| Crystal | Space group | System | Functional | Remark | Result | experiment |
|---|---|---|---|---|---|---|
| Ca2ZnSb2 | #12 | ε_biax = +1% in the (010) plane | MACE-MPA-0 (machine-learned potential) | - | V/N 28.1 A^3/atom | - |
| ZrFeCo4 | #216 | - | PBEsol | - | heat of formation -0.18 eV/atom | - |
| GaSiGe2C3N | #6 | - | r²SCAN+D3(BJ)-ATM | - | heat of formation -0.08 eV/atom | - |
| PbBiSbB2O7 | #146 | - | r2SCAN | - | CBM effective mass 0.60 m_e | - |
| Sn3Bi2Se3Te3 | #12 | - | PBEsol | - | V/N 30.1 A^3/atom | - |
| ordered In0.2Al0.8P0.2Sb0.8 | #82 | under an applied pressure of 1 GPa | M05 | - | calculated bandgap energy 2.51 eV | - |
| OCl2 | I41/amd | - | GLLB-SC | doubtful | directionally averaged hole effective mass (harmonic mean) 5.291 m_e | - |
| ZrSnTe4 | Cmc21 | +0.75% uniaxial strain along [010] | B1WC | - | calculated bandgap energy 0.89 eV | - |
| Lu6O6SeS2 | #162 | - | r2SCAN | - | directionally averaged hole effective mass (harmonic mean) 0.790 m_e; polycrystalline shear modulus in the Voigt-Reuss-Hill approximation 74.32 GPa; Hill Young's modulus EH 188.0 GPa; c11 224.1 GPa; c12 95.64 GPa | - |
| WMoAuAl5 | #25 | - | r2SCAN | - | V/N 15.1 A^3/atom | - |
| Sr5LaN4 | #12 | - | r2SCAN | - | heat of formation -0.82 eV/atom | - |
| Mg4Nb2O9 | #176 | - | SevenNet-l3i5 (machine-learned potential) | without LO-TO splitting | maximum zone-center phonon frequency (no LO-TO splitting) 794 cm-1 | - |
| ordered CuIn0.5Al0.5SSe | #1 | under an applied pressure of 4.5 GPa | r2SCAN | - | directionally averaged hole effective mass (harmonic mean) 0.488 m_e | - |
| Cs2MoI3Br3 | #164 | ε_biax = -1% in the (0001) plane | HSE06 | - | magnetic moment per atom 0.22 μ_B/atom | - |
| potassium ytterbium diselenide | #194 | - | r2SCAN | - | compression modulus 42 GPa | - |
| antiperovskite La3InN | - | - | AM05 | - | V/N 26.5 A^3/atom | volume 26.96 Å³/atom (diffraction) |